tetragonal Pd<sub>4</sub>Pr<sub>2</sub>P<sub>3</sub> [I-4m2] | isotropic Eliashberg theory in r2SCAN | isotropic Eliashberg T<sub>c</sub>: 0.0 K
orthorhombic Ir<sub>2</sub>Fe [Immm] | phonons alone in PBEsol, with the spins held in order, at 300 K | electronic mean free path ℓ (300 K, phonon scattering only): 4.9 nm | phonon contribution to the electrical resistivity at 300 K: 14.26 micro-ohm cm
Ba2SrThTe7 [Imm2] | r2SCAN+rVV10 | density: 6.01 g cm⁻³ | energy relative to the most stable decomposition products: 52 meV/atom | cohesive energy (E<sub>coh</sub>): 4.27 eV atom⁻¹
rhombohedral ScBi<sub>3</sub>O<sub>6</sub> [R-3] | HSE06 hybrid DFT | theoretical band gap: 3.5 eV
monoclinic SrGe<sub>4</sub>O<sub>9</sub> [C2] | r2SCAN meta-GGA | LTC in the direction of easiest heat flow at 300 K from the phonon Boltzmann equation at the r2SCAN level: 7.79 W/(m·K)
ZrSi2-type HfSi<sub>2</sub> | DFT (PBEsol) | density: 8.19 g cm⁻³ | energy relative to the most stable decomposition products: -63 meV/atom | DOS at E<sub>F</sub>: 0.21 per eV per atom; vs measured: density = 8.03 g/cm³ (orthorhombic, theoretical (X-ray) density)
tetragonal SnBeAg<sub>2</sub>Se<sub>4</sub> [I-42m] | HSE06 with spin-orbit coupling where it matters, over all directions | average electron effective mass: 0.15 m_0
tetragonal GaFe [P4/mmm] | r2SCAN meta-GGA | density: 8.10 g cm⁻³ | energy relative to the most stable decomposition products: 17 meV/atom | cohesive energy (E<sub>coh</sub>): 3.85 eV atom⁻¹ | DOS at E<sub>F</sub>: 0.21 per eV per atom
monoclinic CuScAs2O7 [No. 5], (201) face | r2SCAN meta-GGA | surface energy σ: 0.6 J/m2
monoclinic SnMgNa<sub>2</sub>S<sub>4</sub> [P2/m] | r2SCAN+rVV10 | modulus of rigidity: 36 GPa | E: 89 GPa
tetragonal InBe<sub>2</sub>Zr<sub>2</sub> [P4/mbm] | r2SCAN meta-GGA | v<sub>F</sub> (rms): 3.79 10⁵ m/s | plasma frequency along the a axis: 2.90 eV | plasma frequency along the b axis: 2.90 eV | plasma frequency for light polarized along c: 3.65 eV
rhombohedral HgBaO<sub>2</sub> [R-3m] | r2SCAN meta-GGA | bulk elastic modulus: 52 GPa
MgGaAl [Pnma], (001) surface | r2SCAN meta-GGA | workfunction: 3.9 eV
Ir3Zn [P63/mmc], spin-orbit: if heavy | the bands' velocities (r2SCAN, with PBEsol's spin-orbit correction) | r2SCAN plasma frequency: 2.60 eV
L21 InMnNi<sub>2</sub> | r2SCAN meta-GGA | V/N: 14 Å^3/atom; vs measured: volume = 14.01 Å³/atom (diffraction)
hexagonal NbNaS<sub>2</sub> [P6<sub>3</sub>/mmc] | r2SCAN meta-GGA | density: 4.19 g cm⁻³ | energy relative to the most stable decomposition products: -55 meV/atom | cohesive energy (E<sub>coh</sub>): 4.78 eV atom⁻¹